Relaxed structures from a DFT study of interstitial Zn in Sb2Se3 (Pnma)

They can include metastable forms and reference structures, such as a clean host or a free molecule. Learned potentials proposed many of the starting structures, and made any amorphous part.

A periodic cell (Sb48Se72Zn), relaxed in r2SCAN+rVV10:
121
Lattice="0 11.9659 11.609 0 11.9659 -11.609 -12.0115 0 11.609" pbc="T T T"
Se -0.651 10.967 -7.282
Se -0.654 14.961 -7.299
Sb -1.748 8.962 -5.351
Sb -1.751 12.983 -5.348
Sb -6.4 10.949 -3.778
Se -2.512 6.948 -3.555
Se -2.523 10.97 -3.541
Se -2.521 14.982 -3.549
Se -8.545 10.947 -2.176
Sb -0.308 10.96 -2.053
Sb -0.375 2.963 -1.99
Sb -0.311 6.888 -2.04
Sb -0.315 15.04 -2.04
Sb -0.381 18.965 -1.988
Se -5.388 8.964 -1.428
Se -5.385 12.935 -1.432
Se -5.348 16.9 -1.443
Se -1.46 8.916 -0.685
Se -1.459 13.012 -0.683
Se -1.534 4.969 -0.623
Se -1.539 16.96 -0.623
Se -1.564 20.944 -0.622
Sb -7.782 8.939 -0.355
Sb -7.778 12.95 -0.361
Zn -4.947 10.95 -0.022
Sb -4.256 6.946 0.496
Sb -4.256 14.95 0.509
Sb -4.274 18.935 0.455
Se -10.533 10.963 0.633
Sb -2.683 10.963 1.178
Se -6.643 14.936 1.55
Se -6.632 6.972 1.556
Se -6.711 10.948 1.681
Sb -11.69 12.962 2.002
Se -3.491 4.945 2.286
Se -3.498 16.958 2.288
Se -3.494 20.931 2.267
Se -3.341 8.759 2.553
Se -3.342 13.162 2.563
Se -9.503 8.961 3.56
Se -9.511 12.962 3.565
Se -9.487 16.951 3.554
Sb -5.713 9.014 3.765
Sb -5.716 12.912 3.8
Sb -5.659 20.939 3.835
Sb -5.667 4.96 3.874
Sb -5.675 16.953 3.869
Se -0.632 6.986 4.305
Se -0.634 10.969 4.348
Se -0.633 14.939 4.3
Se -0.659 18.931 4.322
Se -4.482 2.949 5.213
Se -4.536 6.922 5.228
Se -4.541 10.957 5.21
Se -4.542 14.984 5.238
Se -4.483 18.952 5.208
Se -4.482 22.919 5.208
Sb -10.281 6.965 5.354
Sb -10.275 10.958 5.364
Sb -10.283 14.965 5.356
Sb -10.265 18.965 5.354
Sb -1.765 5.021 6.237
Sb -1.74 8.993 6.231
Sb -1.749 12.951 6.241
Sb -1.762 16.913 6.241
Se -7.571 0.97 6.463
Se -7.575 4.939 6.469
Se -7.574 8.939 6.462
Se -7.573 12.961 6.46
Se -7.579 16.958 6.467
Se -7.57 20.932 6.462
Se -11.384 4.96 7.295
Se -11.376 8.96 7.315
Se -11.375 12.968 7.309
Se -11.385 16.979 7.292
Sb -6.386 2.957 7.804
Sb -6.349 6.945 7.777
Sb -6.383 10.943 7.8
Sb -6.352 14.947 7.778
Sb -6.388 18.936 7.795
Se -2.543 10.966 8.05
Se -2.544 6.985 8.055
Se -2.55 14.942 8.065
Se -8.534 2.951 9.412
Se -8.523 6.937 9.377
Se -8.549 10.944 9.367
Se -8.515 14.965 9.388
Se -8.528 18.95 9.412
Sb -0.374 10.964 9.632
Se -5.371 8.953 10.12
Se -5.374 12.951 10.12
Se -5.349 16.967 10.169
Se -1.561 12.952 10.988
Sb -7.748 4.971 11.192
Sb -7.753 8.944 11.176
Sb -7.753 12.937 11.183
Sb -7.749 16.921 11.197
Sb -4.278 10.955 12.056
Sb -4.268 14.934 12.068
Se -10.463 6.961 12.235
Se -10.459 10.963 12.21
Se -10.465 14.975 12.236
Se -10.49 2.974 12.252
Se -10.488 18.956 12.251
Se -6.658 6.978 13.109
Se -6.659 10.948 13.109
Se -6.657 14.922 13.102
Sb -11.657 8.982 13.548
Sb -11.663 12.946 13.538
Sb -11.66 4.985 13.597
Sb -11.661 16.946 13.598
Sb -11.688 20.932 13.612
Se -3.49 12.939 13.878
Se -9.484 8.981 15.152
Se -9.496 12.946 15.157
Se -9.484 16.95 15.162
Sb -5.656 12.94 15.447
Sb -10.255 10.961 16.975
Sb -10.269 14.932 16.959
Se -11.376 8.968 18.916
Se -11.376 12.961 18.91

A periodic cell (Sb24Se36Zn), relaxed in r2SCAN+rVV10 with forces of up to 0.12 eV/Å left:
61
Lattice="0 0 -11.609 0 -11.9659 0 -12.0115 0 0" pbc="T T T"
Sb -4.166 -1.018 -11.237
Sb -4.172 -9.007 -11.131
Sb -4.203 -4.97 -11.118
Se -10.463 -9.049 -10.986
Se -10.487 -5.06 -10.976
Se -10.455 -1.079 -11.008
Se -6.601 -8.929 -10.197
Se -6.623 -4.99 -10.17
Se -6.524 -0.98 -10.098
Sb -11.773 -11.048 -9.822
Sb -11.693 -3.057 -9.668
Sb -11.706 -7.052 -9.639
Se -3.335 -10.986 -9.451
Se -3.431 -3.019 -9.362
Se -3.445 -6.967 -9.33
Zn -5.257 -11.686 -8.186
Se -9.611 -11.074 -8.085
Se -9.526 -7.028 -8.086
Se -9.524 -3.041 -8.08
Sb -5.587 -6.88 -7.667
Sb -5.607 -3.042 -7.676
Sb -6.913 -9.949 -7.315
Se -0.696 -9.006 -7.328
Se -0.657 -5.026 -7.313
Se -0.681 -1.037 -7.288
Se -4.547 -8.894 -6.412
Se -4.455 -1.124 -6.37
Sb -10.312 -9.04 -6.317
Sb -10.279 -5.05 -6.289
Se -4.388 -4.941 -6.327
Sb -10.299 -1.1 -6.257
Sb -1.762 -10.99 -5.39
Sb -1.759 -7.001 -5.365
Sb -1.751 -2.997 -5.379
Se -7.551 -3.031 -5.213
Se -7.544 -6.977 -5.123
Se -7.648 -10.998 -4.974
Se -11.394 -11.002 -4.343
Se -11.373 -7.014 -4.343
Se -11.364 -3.045 -4.327
Sb -6.303 -1.111 -3.858
Sb -6.378 -5.003 -3.777
Sb -6.335 -8.896 -3.642
Se -2.468 -1.017 -3.556
Se -2.481 -8.994 -3.544
Se -2.5 -5.019 -3.539
Se -8.488 -1.016 -2.273
Se -8.54 -8.983 -2.194
Se -8.564 -4.956 -2.244
Sb -0.25 -1.032 -2.066
Sb -0.28 -8.947 -2.047
Sb -0.329 -5.005 -2.008
Se -5.391 -6.981 -1.578
Se -5.304 -10.975 -1.503
Se -5.341 -3.002 -1.507
Se -1.439 -10.98 -0.703
Se -1.486 -2.978 -0.664
Se -1.508 -6.99 -0.649
Sb -7.729 -3.035 -0.473
Sb -7.681 -11 -0.421
Sb -7.723 -6.969 -0.394

A periodic cell (Sb48Se72Zn), relaxed in r2SCAN+rVV10:
121
Lattice="0 11.9659 11.609 0 11.9659 -11.609 -12.0115 0 11.609" pbc="T T T"
Se -0.668 10.97 -7.306
Se -0.667 14.95 -7.318
Sb -1.744 8.987 -5.366
Sb -1.77 12.959 -5.389
Sb -6.291 10.878 -3.858
Se -2.532 6.972 -3.551
Se -2.521 10.974 -3.554
Se -2.544 14.941 -3.543
Se -8.524 10.96 -2.307
Sb -0.349 2.998 -2.015
Sb -0.367 6.973 -1.99
Sb -0.336 10.941 -2.014
Sb -0.354 14.962 -2.014
Sb -0.366 18.927 -1.978
Se -5.382 8.969 -1.528
Se -5.391 12.991 -1.546
Se -1.538 4.984 -0.624
Se -1.535 8.976 -0.637
Se -1.518 12.953 -0.633
Se -1.542 16.931 -0.627
Se -1.531 20.942 -0.633
Sb -7.768 8.96 -0.466
Sb -7.777 12.934 -0.493
Sb -4.28 6.962 0.429
Sb -4.278 10.968 0.42
Sb -4.28 14.967 0.418
Sb -4.23 19.008 0.515
Se -10.476 10.969 0.606
Se -6.673 7.016 1.448
Se -6.671 10.991 1.443
Se -6.671 14.961 1.455
Sb -11.676 12.966 1.95
Se -3.501 9.007 2.221
Se -3.514 12.981 2.216
Se -3.503 5.039 2.293
Se -3.492 16.931 2.255
Se -3.478 20.907 2.298
Se -9.495 8.983 3.533
Se -9.508 12.956 3.538
Se -9.501 16.943 3.539
Sb -5.66 9.064 3.816
Sb -5.678 12.982 3.816
Sb -5.663 16.905 3.822
Sb -5.627 5.16 3.98
Sb -5.665 20.812 3.957
Se -0.659 6.969 4.313
Se -0.661 10.953 4.332
Se -0.674 14.957 4.294
Se -0.651 18.951 4.288
Se -4.527 3.168 5.248
Se -4.431 7.175 5.235
Se -4.466 11.024 5.162
Se -4.475 14.932 5.177
Se -4.449 18.82 5.22
Sb -10.279 6.988 5.344
Sb -10.286 10.958 5.347
Sb -10.293 14.943 5.339
Sb -10.282 18.922 5.349
Se -4.489 22.739 5.251
Sb -1.745 16.954 6.239
Sb -1.762 4.977 6.269
Sb -1.741 8.974 6.251
Sb -1.754 12.959 6.258
Se -7.569 9.041 6.412
Se -7.567 12.965 6.425
Se -7.551 20.892 6.431
Se -7.543 5.104 6.499
Se -7.565 16.908 6.452
Se -7.644 1.028 6.664
Se -11.365 4.994 7.277
Se -11.369 8.978 7.308
Se -11.404 12.961 7.274
Se -11.388 16.939 7.309
Sb -6.375 7.082 7.804
Sb -6.392 10.995 7.808
Sb -6.382 14.94 7.805
Sb -6.372 18.88 7.845
Sb -6.342 3.144 8.011
Se -2.536 6.968 8.07
Se -2.529 10.967 8.063
Se -2.536 14.967 8.053
Se -8.568 18.945 9.341
Se -8.588 3.051 9.389
Se -8.55 7.049 9.384
Se -8.53 10.993 9.385
Se -8.524 14.916 9.394
Sb -0.324 10.957 9.591
Se -5.418 5.019 10.074
Se -5.385 16.962 10.082
Se -5.359 9.01 10.162
Se -5.315 12.959 10.166
Se -1.494 12.96 10.942
Sb -7.764 5.019 11.234
Sb -7.763 8.973 11.15
Sb -7.691 12.987 11.249
Sb -7.753 16.956 11.172
Sb -4.192 10.988 12.036
Sb -4.189 14.923 12.14
Se -10.485 3.003 12.231
Se -10.492 6.988 12.243
Se -10.482 10.964 12.235
Se -10.48 14.95 12.245
Se -10.489 18.939 12.239
Se -6.63 15.024 13.035
Se -6.647 6.964 13.09
Se -6.543 11.004 13.185
Sb -11.743 12.964 13.482
Sb -11.683 4.991 13.582
Sb -11.673 8.982 13.608
Sb -11.681 16.956 13.614
Sb -11.671 20.944 13.569
Se -3.36 12.97 13.839
Zn -5.309 12.217 15.077
Se -9.499 8.964 15.171
Se -9.578 12.914 15.16
Se -9.502 16.955 15.156
Sb -6.857 14.05 15.964
Sb -10.304 14.963 16.946
Sb -10.29 10.93 16.997
Se -11.37 8.945 18.918
Se -11.386 12.964 18.919

A periodic cell (Sb24Se36Zn), relaxed in r2SCAN+rVV10:
61
Lattice="0 0 -11.609 0 -11.9659 0 -12.0115 0 0" pbc="T T T"
Se -10.514 -5.064 -11.016
Sb -4.251 -4.967 -10.96
Se -10.488 -1.052 -11.011
Sb -4.264 -0.934 -10.968
Se -10.553 -9.035 -10.95
Zn -4.359 -8.936 -10.124
Se -6.654 -4.98 -9.982
Se -6.655 -0.948 -9.962
Se -6.815 -8.95 -9.918
Sb -11.668 -3.052 -9.693
Sb -11.72 -11.06 -9.624
Sb -11.727 -7.01 -9.597
Se -3.491 -2.968 -9.232
Se -3.411 -10.987 -9.13
Se -3.411 -6.891 -9.119
Se -9.516 -11.037 -8.085
Se -9.515 -6.985 -8.081
Se -9.472 -3.034 -8.144
Sb -5.625 -10.955 -7.623
Sb -5.623 -6.902 -7.612
Sb -5.718 -2.945 -7.639
Se -0.589 -9.003 -7.361
Se -0.603 -4.963 -7.34
Se -0.605 -1.065 -7.339
Sb -10.225 -9.03 -6.268
Se -4.485 -8.916 -6.27
Sb -10.23 -5.017 -6.307
Se -4.523 -4.874 -6.261
Sb -10.23 -1.069 -6.314
Se -4.516 -1.002 -6.27
Sb -1.667 -11.014 -5.493
Sb -1.666 -6.979 -5.489
Sb -1.746 -3.008 -5.328
Se -7.609 -10.982 -5.107
Se -7.615 -6.975 -5.102
Se -7.636 -2.992 -5.11
Se -11.309 -11.018 -4.392
Se -11.313 -6.989 -4.394
Se -11.38 -3.013 -4.275
Se -2.329 -9.001 -3.757
Sb -6.514 -8.974 -3.715
Sb -6.456 -4.955 -3.731
Sb -6.456 -1.022 -3.721
Se -2.49 -5.034 -3.582
Se -2.49 -0.974 -3.588
Se -8.609 -8.959 -2.061
Se -8.586 -4.975 -2.124
Se -8.583 -0.959 -2.122
Sb -0.233 -8.966 -2.047
Sb -0.322 -4.941 -2.041
Sb -0.321 -1.01 -2.045
Se -5.496 -6.9 -1.466
Se -5.488 -11.002 -1.436
Se -5.359 -2.963 -1.406
Sb -3.872 -8.93 -1.02
Se -1.501 -10.926 -0.677
Se -1.497 -6.993 -0.671
Se -1.538 -2.973 -0.673
Sb -7.775 -2.972 -0.428
Sb -7.805 -10.867 -0.135
Sb -7.798 -7.035 -0.131

A periodic cell (Sb24Se36Zn), relaxed in r2SCAN+rVV10:
61
Lattice="0 0 -11.609 0 -11.9659 0 -12.0115 0 0" pbc="T T T"
Zn -7.023 -10.986 -11.577
Sb -4.213 -8.934 -11.215
Sb -4.243 -4.97 -11.198
Sb -4.209 -1.012 -11.233
Se -10.475 -5.072 -10.958
Se -10.524 -9.011 -10.884
Se -10.525 -1.134 -10.906
Se -6.617 -9 -10.159
Se -6.67 -5.012 -10.208
Se -6.589 -0.995 -10.145
Sb -11.68 -11.048 -9.518
Sb -11.685 -6.993 -9.499
Sb -11.674 -3.141 -9.522
Se -3.425 -10.975 -9.421
Se -3.489 -6.977 -9.407
Se -3.473 -3.008 -9.409
Se -9.47 -11.05 -8.028
Se -9.479 -7.035 -8.021
Se -9.478 -3.064 -8.025
Sb -5.562 -10.948 -7.804
Sb -5.623 -6.967 -7.711
Sb -5.613 -2.978 -7.734
Se -0.598 -9.014 -7.284
Se -0.589 -5.035 -7.256
Se -0.616 -1.067 -7.272
Se -4.366 -4.963 -6.473
Se -4.371 -0.98 -6.474
Se -4.391 -8.948 -6.449
Sb -10.236 -9.062 -6.204
Sb -10.206 -5.069 -6.197
Sb -10.243 -1.075 -6.207
Sb -1.723 -11.018 -5.306
Sb -1.708 -7.023 -5.297
Se -7.433 -3.049 -5.258
Sb -1.706 -3.014 -5.285
Se -7.433 -11.03 -5.226
Se -7.443 -7.001 -5.235
Se -11.333 -11.009 -4.332
Se -11.32 -7.044 -4.308
Se -11.332 -3.044 -4.273
Sb -6.315 -5.026 -3.888
Sb -6.255 -0.99 -3.811
Sb -6.3 -9.096 -3.736
Se -2.443 -9.011 -3.515
Se -2.481 -5.028 -3.512
Se -2.433 -1.022 -3.505
Se -8.688 -8.832 -2.561
Se -8.632 -1.237 -2.573
Se -8.5 -4.997 -2.294
Sb -0.283 -8.982 -1.867
Sb -0.304 -4.995 -1.929
Sb -0.217 -0.988 -1.888
Se -5.274 -10.988 -1.685
Se -5.365 -7.019 -1.55
Se -5.343 -2.986 -1.535
Sb -9.296 -11.035 -1.154
Se -1.469 -10.985 -0.574
Se -1.526 -6.973 -0.591
Se -1.498 -2.996 -0.62
Sb -7.736 -6.992 -0.479
Sb -7.731 -3.008 -0.497

A periodic cell (Sb24Se36Zn, charge +2), relaxed in HSE06:
61
Lattice="0 0 -11.609 0 -11.9659 0 -12.0115 0 0" pbc="T T T"
Sb -4.171 -8.954 -11.202
Sb -4.268 -4.956 -11.2
Sb -4.27 -0.987 -11.201
Se -10.579 -9.032 -10.997
Se -10.533 -5.011 -10.944
Se -10.537 -1.05 -10.945
Se -6.611 -4.987 -10.134
Se -6.614 -0.995 -10.135
Se -6.534 -8.959 -10.044
Sb -11.711 -6.954 -9.558
Sb -11.683 -3.027 -9.578
Sb -11.709 -11.073 -9.548
Se -3.453 -10.959 -9.409
Se -3.449 -6.971 -9.408
Se -3.472 -2.983 -9.405
Zn -8.857 -8.994 -9.298
Se -9.53 -10.979 -8.021
Se -9.528 -7.007 -8.038
Se -9.542 -3.007 -7.994
Sb -5.554 -10.949 -7.793
Sb -5.554 -6.945 -7.793
Sb -5.577 -2.968 -7.827
Se -0.601 -5.019 -7.292
Se -0.603 -0.979 -7.275
Se -0.644 -8.971 -7.245
Se -4.448 -8.945 -6.436
Se -4.446 -4.936 -6.426
Se -4.452 -0.99 -6.426
Sb -10.353 -8.989 -6.082
Sb -10.321 -4.879 -6.128
Sb -10.308 -1.131 -6.137
Sb -1.754 -10.961 -5.417
Sb -1.758 -6.944 -5.414
Sb -1.813 -2.978 -5.312
Se -7.532 -11.004 -5.203
Se -7.525 -7.014 -5.207
Se -7.555 -3.024 -5.169
Se -11.354 -3.002 -4.373
Se -11.405 -10.978 -4.333
Se -11.404 -6.975 -4.335
Sb -6.398 -9.006 -3.854
Sb -6.398 -1.021 -3.851
Sb -6.397 -5.025 -3.848
Se -2.543 -8.958 -3.628
Se -2.443 -4.949 -3.571
Se -2.437 -1.013 -3.579
Se -8.521 -8.981 -2.267
Se -8.513 -4.997 -2.231
Se -8.513 -1.001 -2.23
Sb -0.412 -8.935 -2.147
Sb -0.358 -4.961 -1.881
Sb -0.359 -0.952 -1.882
Se -5.342 -10.955 -1.501
Se -5.346 -6.993 -1.507
Se -5.373 -2.991 -1.49
Se -1.509 -10.898 -0.641
Se -1.519 -6.975 -0.648
Se -1.545 -2.954 -0.61
Sb -7.717 -11.02 -0.533
Sb -7.717 -6.961 -0.533
Sb -7.695 -3.01 -0.388

A periodic cell (Sb24Se36Zn, charge +1, net moment 1 μB), relaxed in HSE06:
61
Lattice="0 0 -11.609 0 -11.9659 0 -12.0115 0 0" pbc="T T T"
Sb -3.928 -8.957 -11.253
Sb -4.263 -4.96 -11.205
Sb -4.262 -0.98 -11.207
Se -10.611 -9.029 -10.969
Se -10.551 -5.024 -10.936
Se -10.545 -1.041 -10.944
Se -6.602 -4.986 -10.136
Se -6.599 -0.994 -10.134
Se -6.571 -8.963 -10.014
Sb -11.76 -11.072 -9.562
Sb -11.684 -3.025 -9.574
Sb -11.769 -6.958 -9.543
Se -3.431 -10.949 -9.412
Se -3.42 -6.975 -9.414
Se -3.47 -2.984 -9.403
Zn -8.831 -8.991 -9.293
Se -9.592 -10.979 -8.018
Se -9.593 -7.003 -8.023
Se -9.53 -3.011 -8.013
Sb -5.58 -10.912 -7.855
Sb -5.567 -6.973 -7.854
Sb -5.568 -2.966 -7.803
Se -0.621 -5.012 -7.304
Se -0.624 -0.987 -7.287
Se -0.677 -8.971 -7.234
Se -4.469 -8.945 -6.451
Se -4.455 -4.953 -6.438
Se -4.466 -0.967 -6.44
Sb -10.32 -1.129 -6.163
Sb -10.375 -8.993 -6.09
Sb -10.33 -4.885 -6.148
Sb -1.767 -10.971 -5.393
Sb -1.768 -6.933 -5.397
Sb -1.825 -2.981 -5.299
Se -7.549 -11.002 -5.205
Se -7.547 -7.017 -5.205
Se -7.55 -3.024 -5.17
Se -11.364 -3.002 -4.38
Se -11.411 -10.989 -4.336
Se -11.41 -6.97 -4.338
Sb -6.413 -9.008 -3.86
Sb -6.395 -1.011 -3.854
Sb -6.396 -5.039 -3.845
Se -2.545 -8.959 -3.625
Se -2.443 -4.942 -3.551
Se -2.436 -1.02 -3.557
Se -8.507 -8.982 -2.238
Se -8.498 -5.014 -2.212
Se -8.494 -0.981 -2.211
Sb -0.423 -8.939 -2.111
Sb -0.322 -4.92 -1.875
Sb -0.322 -1.003 -1.885
Se -5.306 -10.946 -1.507
Se -5.317 -6.995 -1.517
Se -5.368 -2.989 -1.496
Se -1.518 -10.907 -0.652
Se -1.54 -6.965 -0.676
Se -1.547 -2.958 -0.594
Sb -7.66 -10.983 -0.485
Sb -7.659 -6.996 -0.479
Sb -7.704 -3.008 -0.425

A periodic cell (Sb24Se36Zn), relaxed in HSE06:
61
Lattice="0 0 -11.609 0 -11.9659 0 -12.0115 0 0" pbc="T T T"
Sb -4.289 -8.946 -11.117
Sb -4.293 -4.982 -11.139
Se -10.513 -8.97 -10.969
Se -10.491 -4.986 -10.992
Se -10.545 -0.983 -11.016
Sb -2.693 -0.934 -10.446
Se -6.649 -8.981 -10.092
Se -6.631 -4.939 -10.071
Se -6.73 -0.978 -9.938
Sb -11.758 -10.979 -9.711
Sb -11.675 -6.971 -9.669
Sb -11.706 -2.977 -9.723
Se -3.527 -6.964 -9.343
Se -3.375 -10.73 -9.061
Se -3.328 -3.132 -9.07
Se -9.609 -10.949 -8.077
Se -9.559 -6.938 -8.067
Se -9.593 -2.957 -8.07
Sb -5.677 -2.861 -7.885
Sb -5.712 -10.976 -7.817
Sb -5.663 -6.935 -7.733
Se -0.666 -8.928 -7.327
Se -0.68 -4.926 -7.299
Se -0.67 -0.958 -7.275
Se -4.592 -8.914 -6.369
Se -4.583 -4.96 -6.389
Se -4.59 -0.933 -6.393
Sb -10.323 -8.956 -6.311
Sb -10.324 -4.943 -6.301
Sb -10.306 -0.956 -6.295
Sb -1.765 -10.888 -5.412
Sb -1.795 -6.895 -5.425
Sb -1.766 -2.914 -5.419
Se -7.633 -10.981 -5.122
Se -7.643 -6.998 -5.126
Se -7.618 -3.015 -5.138
Se -11.42 -10.907 -4.364
Se -11.443 -6.933 -4.372
Se -11.434 -2.949 -4.345
Sb -6.434 -8.985 -3.86
Sb -6.426 -4.999 -3.874
Sb -6.484 -1.016 -3.778
Se -2.52 -8.898 -3.612
Se -2.523 -4.938 -3.613
Se -2.517 -0.922 -3.611
Se -8.519 -8.952 -2.166
Se -8.513 -4.992 -2.171
Sb -0.37 -8.829 -2.1
Sb -0.36 -4.967 -2.12
Se -8.57 -0.996 -2.15
Sb -0.359 -0.917 -2.098
Se -5.436 -10.955 -1.459
Se -5.344 -6.953 -1.387
Se -5.413 -2.984 -1.45
Se -1.475 -10.839 -0.721
Se -1.534 -6.896 -0.681
Se -1.475 -2.951 -0.741
Sb -7.78 -10.958 -0.363
Sb -7.747 -6.992 -0.41
Sb -7.778 -3.035 -0.379
Zn -4.98 -0.983 -0.048

A periodic cell (Sb24Se36Zn, charge +2), relaxed in DD-RSH-CAM:
61
Lattice="0 0 -11.609 0 -11.9659 0 -12.0115 0 0" pbc="T T T"
Sb -4.149 -8.955 -11.212
Sb -4.261 -4.957 -11.203
Sb -4.263 -0.987 -11.204
Se -10.587 -9.034 -11.012
Se -10.527 -5.015 -10.95
Se -10.531 -1.05 -10.951
Se -6.61 -4.987 -10.124
Se -6.613 -0.994 -10.125
Se -6.516 -8.96 -10.046
Sb -11.72 -11.071 -9.557
Sb -11.724 -6.958 -9.568
Sb -11.693 -3.028 -9.59
Se -3.448 -10.959 -9.402
Se -3.443 -6.972 -9.401
Se -3.469 -2.984 -9.397
Zn -8.854 -8.994 -9.301
Se -9.538 -10.988 -8.018
Se -9.537 -6.998 -8.035
Se -9.547 -3.006 -7.999
Sb -5.56 -10.95 -7.784
Sb -5.561 -6.943 -7.784
Sb -5.586 -2.968 -7.82
Se -0.645 -8.97 -7.256
Se -0.602 -5.016 -7.303
Se -0.604 -0.982 -7.286
Se -4.445 -8.944 -6.427
Se -4.444 -4.934 -6.415
Se -4.45 -0.991 -6.416
Sb -10.349 -8.988 -6.079
Sb -10.317 -4.878 -6.122
Sb -10.305 -1.132 -6.13
Sb -1.759 -10.964 -5.419
Sb -1.764 -6.942 -5.417
Sb -1.818 -2.979 -5.316
Se -7.534 -11.006 -5.211
Se -7.528 -7.014 -5.216
Se -7.556 -3.025 -5.179
Se -11.356 -3.002 -4.357
Se -11.406 -10.98 -4.32
Se -11.406 -6.973 -4.323
Sb -6.39 -9.006 -3.863
Sb -6.388 -5.025 -3.855
Sb -6.389 -1.023 -3.858
Se -2.543 -8.958 -3.624
Se -2.442 -4.95 -3.562
Se -2.436 -1.013 -3.571
Se -8.525 -8.98 -2.275
Se -8.519 -4.995 -2.24
Se -8.518 -1.002 -2.239
Sb -0.406 -8.933 -2.143
Sb -0.347 -4.96 -1.869
Sb -0.349 -0.951 -1.87
Se -5.342 -10.954 -1.51
Se -5.346 -6.994 -1.517
Se -5.374 -2.992 -1.499
Se -1.51 -10.896 -0.634
Se -1.521 -6.973 -0.643
Se -1.549 -2.953 -0.602
Sb -7.723 -11.02 -0.531
Sb -7.724 -6.96 -0.532
Sb -7.703 -3.008 -0.387

A periodic cell (Sb24Se36Zn, charge +1, net moment 1 μB), relaxed in DD-RSH-CAM:
61
Lattice="0 0 -11.609 0 -11.9659 0 -12.0115 0 0" pbc="T T T"
Sb -3.918 -8.958 -11.259
Sb -4.256 -4.96 -11.208
Sb -4.255 -0.981 -11.209
Se -10.614 -9.031 -10.99
Se -10.539 -1.04 -10.952
Se -10.544 -5.027 -10.943
Se -6.602 -4.986 -10.127
Se -6.599 -0.994 -10.124
Se -6.549 -8.962 -10.015
Sb -11.77 -11.068 -9.573
Sb -11.78 -6.964 -9.553
Sb -11.693 -3.026 -9.586
Se -3.429 -10.948 -9.405
Se -3.418 -6.978 -9.408
Se -3.467 -2.984 -9.395
Zn -8.829 -8.99 -9.297
Se -9.597 -10.987 -8.016
Se -9.598 -6.995 -8.022
Se -9.532 -3.011 -8.019
Sb -5.587 -10.914 -7.845
Sb -5.573 -6.97 -7.844
Sb -5.578 -2.965 -7.796
Se -0.622 -5.01 -7.315
Se -0.624 -0.989 -7.298
Se -0.678 -8.971 -7.244
Se -4.466 -8.944 -6.442
Se -4.452 -4.95 -6.427
Se -4.463 -0.968 -6.43
Sb -10.317 -1.132 -6.156
Sb -10.371 -8.992 -6.087
Sb -10.326 -4.882 -6.141
Sb -1.773 -10.974 -5.396
Sb -1.774 -6.932 -5.399
Sb -1.829 -2.981 -5.303
Se -7.552 -11.005 -5.212
Se -7.551 -7.017 -5.213
Se -7.551 -3.025 -5.179
Se -11.365 -3.003 -4.363
Se -11.411 -10.991 -4.324
Se -11.411 -6.967 -4.326
Sb -6.406 -9.009 -3.869
Sb -6.386 -5.04 -3.853
Sb -6.385 -1.012 -3.861
Se -2.545 -8.959 -3.62
Se -2.443 -4.942 -3.542
Se -2.436 -1.019 -3.548
Se -8.512 -8.982 -2.246
Se -8.504 -5.011 -2.221
Se -8.499 -0.982 -2.22
Sb -0.414 -8.939 -2.109
Sb -0.312 -4.918 -1.863
Sb -0.311 -1.003 -1.873
Se -5.305 -10.944 -1.516
Se -5.318 -6.998 -1.526
Se -5.368 -2.989 -1.505
Se -1.541 -6.968 -0.669
Se -1.52 -10.901 -0.644
Se -1.551 -2.956 -0.585
Sb -7.668 -10.985 -0.486
Sb -7.668 -6.992 -0.48
Sb -7.712 -3.007 -0.422

A periodic cell (Sb24Se36Zn), relaxed in DD-RSH-CAM:
61
Lattice="0 0 -11.609 0 -11.9659 0 -12.0115 0 0" pbc="T T T"
Sb -4.284 -8.946 -11.117
Sb -4.287 -4.982 -11.138
Se -10.51 -8.97 -10.976
Se -10.489 -4.991 -11.001
Se -10.54 -0.985 -11.025
Sb -2.667 -0.932 -10.427
Se -6.654 -8.981 -10.086
Se -6.635 -4.939 -10.063
Se -6.748 -0.979 -9.925
Sb -11.769 -10.983 -9.717
Sb -11.686 -6.972 -9.673
Sb -11.716 -2.977 -9.731
Se -3.517 -6.964 -9.339
Se -3.322 -3.138 -9.058
Se -3.371 -10.723 -9.05
Se -9.604 -10.949 -8.081
Se -9.554 -6.937 -8.075
Se -9.586 -2.957 -8.077
Sb -5.686 -2.864 -7.879
Sb -5.723 -10.974 -7.812
Sb -5.672 -6.935 -7.733
Se -0.668 -8.928 -7.33
Se -0.684 -4.925 -7.302
Se -0.668 -0.957 -7.271
Se -4.589 -8.912 -6.361
Se -4.58 -4.961 -6.38
Se -4.59 -0.933 -6.383
Sb -10.315 -8.954 -6.312
Sb -10.317 -4.942 -6.303
Sb -10.295 -0.957 -6.292
Sb -1.77 -10.888 -5.41
Sb -1.8 -6.896 -5.423
Sb -1.77 -2.915 -5.416
Se -7.634 -10.983 -5.129
Se -7.646 -6.999 -5.139
Se -7.619 -3.016 -5.147
Se -11.414 -10.906 -4.359
Se -11.438 -6.932 -4.367
Se -11.428 -2.951 -4.34
Sb -6.426 -8.982 -3.864
Sb -6.419 -5.002 -3.878
Sb -6.476 -1.017 -3.781
Se -2.524 -8.897 -3.603
Se -2.527 -4.938 -3.604
Se -2.52 -0.922 -3.603
Se -8.533 -8.947 -2.176
Se -8.528 -4.996 -2.182
Se -8.58 -0.996 -2.156
Sb -0.357 -8.829 -2.098
Sb -0.348 -4.966 -2.118
Sb -0.344 -0.916 -2.098
Se -5.438 -10.94 -1.472
Se -5.412 -2.998 -1.464
Se -5.339 -6.953 -1.392
Se -1.479 -10.84 -0.717
Se -1.535 -6.895 -0.674
Se -1.478 -2.948 -0.736
Sb -7.79 -10.952 -0.368
Sb -7.751 -6.991 -0.412
Sb -7.786 -3.04 -0.385
Zn -4.981 -0.983 -0.05
